Computed values

Ba4PdSeI2 [P2/m], neutral Se-on-Pd antisite defect, 32-atom supercell by r2SCAN+SOC → density of electronic states g(E) within roughly 0.4 eV on either side of the Fermi level 0.655 states/eV per atom
Al4C3 [C2/m] by PBEsol (remark: doubtful: it relaxed to a cell whose proportions differ from the given one's by over 8%) → calculated E_gap 1.2 eV; vs observed: Al4C3 (R-3m): band gap 2.3 eV (single crystal, optical absorption)
TiPdNiSn [F-43m], (110) face, thickness t = 8.8 Å by LDA → work function 4.7 eV
WRh3 [Pmmn], (100) surface, 4.3 Å film by SevenNet-l3i5 (machine-learned potential) → surface energy 1.8 J/m²
Ge4SSe2Te [Pm], atomically thin sheet, 2-layer by r2SCAN+rVV10 → mean nearest-neighbour (NN) spacing 2.521 Å, geometric thickness (center to center of the outermost atoms) 8.355 Å, average spacing between neighboring layers 5.559 Å
Mg5ZrTa3 [Imm2] by PBEsol → density of electronic states g(E) within roughly 0.4 eV on either side of the Fermi level 0.602 states/eV per atom, modulus of rigidity (Hill average) 48.36 GPa, Young's modulus (Voigt–Reuss–Hill average) 119.4 GPa, highest Gamma-point phonon wavenumber of the calculated cell 273.9 cm^-1, ΔE_mix vs. I4/mmm Mg5Zr4 and I4/mmm Mg5Ta4 3.792 meV atom⁻¹, Poisson's ratio νH in the Hill approximation 0.234
MgY2HfO6 [R3], neutral O vacancy (site 1 of 2), 40-atom supercell by HSE06 → calculated largest gap near EF 3.555 eV, calculated occupied-unoccupied gap 2.428 eV
Hf2NbC3 [P-3m1], (10-10) face, thickness t = 5.6 Å by SevenNet-l3i5 (machine-learned potential) → surface energy 3.5 J/m²
RbK2I3 [Immm], (100) face, thickness t = 10.0 Å by r2SCAN → surface energy 0.2 J/m²
CdHg5S2Se2Te2 [C2] by r2SCAN → D_calc 7.298 g/cc, mean nearest-neighbour (NN) spacing 2.659 Å, cell parameter a 6.247 Å, b-axis lattice constant 18.57 Å, cell parameter along the c axis 6.248 Å, conventional-cell β 90.04 deg
BaV2F12 [P1] by rVV10 (remark: doubtful) → directionally averaged hole effective mass (harmonic mean) 7.151 m0
InGa3Se4, atomically thin sheet by vdW-DF3-opt2 (remark: doubtful) → valence band maximum below the vacuum level 6.1 eV
TaRhNi4 [F-43m], neutral Ta-on-Ni antisite defect, 24-atom supercell by r2SCAN → average nearest-neighbor outward relaxation at the defect site 0.030 Å, greatest distance moved by any host atom 0.154 Å
hexagonal BaTiO3, Sb substitutional on Ti (site 1 of 2), site fraction 1/6 by BEEF-vdW → calculated largest gap near EF 2.245 eV, calculated occupied-unoccupied gap 0.000 eV; vs observed: BaTiO3 (P4mm): band gap 3.3 eV (n-type)
Fr2RbLuF6 [Fm-3m] by PET-MAD-S 1.6 (machine-learned potential) → modulus of rigidity (Hill average) 11.83 GPa, Young's modulus (Voigt–Reuss–Hill average) 31.85 GPa, elastic stiffness constant C11 70.72 GPa, elastic stiffness constant C12 16.55 GPa, elastic stiffness constant C44 6.27 GPa, Poisson's ratio νH in the Hill approximation 0.347
TiTa2Fe3 [P4/mmm], Mn substitutional on Fe (14-fold site), site fraction 1/12 by r2SCAN (remark: doubtful) → substitutional energy 0.0 eV
Hf6In2N [Fm-3m] by rMS-RPBEl → atomic volume 19 Å^3/atom
CaScIn6 [P4/mmm], neutral Sc vacancy, 32-atom supercell by r2SCAN → density of electronic states g(E) within roughly 0.4 eV on either side of the Fermi level 0.460 states/eV per atom
SrMgAu [Pnma], (010) face, thickness t = 6.7 Å by BEEF-vdW → density of electronic states g(E) within roughly 0.2 eV on either side of the Fermi level 0.640 states/eV per atom
Mg8Ag2In [Imm2], (010) face, thickness t = 7.1 Å by r2SCAN+D3(BJ) → surface energy 1.0 J/m²
ScCuGa2 [Cmcm] by PBEsol (remark: without LO-TO splitting) → highest-frequency Γ mode without LO–TO splitting 253 cm^-1
YGaSe2 [R-3m], (11-20) face, thickness t = 6.0 Å by r2SCAN → conduction band minimum below the vacuum level 3.6 eV
PdGaF6 [P-1] by AM05 → density of electronic states g(E) within roughly 0.4 eV on either side of the Fermi level 0.421 states/eV per atom
Ba4MgIn [P4/mmm] by WC → density of electronic states g(E) within roughly 0.4 eV on either side of the Fermi level 0.897 states/eV per atom